Simulation summary

Formula  Space group  Case  Method  Atomic volume [Å3/atom]  measured
CdH2O2  P-3m1, no. 164  +1.5% uniaxial strain along [11-20]  rev-vdW-DF2  10.1  unstrained CdH2O2 (Cm): volume 9.85 Å³/atom (diffraction)